Task: estimate the OFR2 result for InNb6Sn (No. 200) (+2% uniaxial strain along [001]).
Answer: theoretical energy band gap 0.0 eV

Task: estimate the HSE06 result for BeMg2O3 (No. 44).
Answer: theoretical energy band gap 5.8 eV

Q: What does LDA give for C2SSeTi4 (No. 187)?
A: The theoretical energy band gap is 0.0 eV.

Q: What does PBEsol give for B2NP (No. 115) (-2% biaxial strain in the (001) plane)?
A: The theoretical energy band gap is 0.3 eV.

Task: estimate the HISS result for Mg3Ti4Al (P4/mmm) (on the lattice of Mg3Sc4Al).
Answer: theoretical energy band gap 0.0 eV

Experimentally, unstrained CuO3Sr2 (single-chain cuprate, Immm) has a band gap of 1.5 eV.
Task: estimate the HSE06 result for CuO3Sr2 (No. 71) (-1.2% biaxial strain in the (001) plane).
Answer: theoretical energy band gap 0.0 eV

Task: estimate the DD-PBE0 result for C2BrNO (P-1).
Answer: theoretical energy band gap 6.9 eV

Q: What does SCAN+rVV10 give for Na2Se4SiZn (No. 82)?
A: The theoretical energy band gap is 2.8 eV.

Task: estimate the r²SCAN result for CuLiSb2Sr2 (No. 187) (on the lattice of LiSr2CuAs2).
Answer: theoretical energy band gap 0.3 eV

Task: estimate the PBE0 result for Ga3In2P4Sb (No. 160) (+0.8% biaxial strain in the (0001) plane).
Answer: theoretical energy band gap 1.0 eV

Task: estimate the vdW-DF result for Y4Se3SCl4 (Fmm2).
Answer: theoretical energy band gap 2.5 eV

Task: estimate the TASK result for GeMgS4Zn2 (No. 25).
Answer: theoretical energy band gap 2.3 eV

When unstrained LiNbO3 (trigonal, R3c) is measured, the band gap is 4.2 eV (single crystal).
Q: What does HSE06 give for ilmenite LiNbO3 (-1% biaxial strain in the (11-20) plane)?
A: The theoretical energy band gap is 5.5 eV.

Q: What does HSE06 give for H2Rb2Te (No. 15) (+1.6% biaxial strain in the (100) plane)?
A: The theoretical energy band gap is 3.8 eV.

Experimentally, unstrained SiC (6H, P63mc) has a band gap of 2.86 eV (300 K).
Q: What does r²SCAN give for SiC (P42/mnm) (+1.6% biaxial strain in the (001) plane)?
A: The theoretical energy band gap is 2.5 eV.

Experiment gives unstrained AgGaS2 (chalcopyrite, I-42d) a band gap of 2.76 eV.
Task: estimate the HSE06 result for chalcopyrite AgGaS2 (-0.75% uniaxial strain along [001]).
Answer: theoretical energy band gap 2.2 eV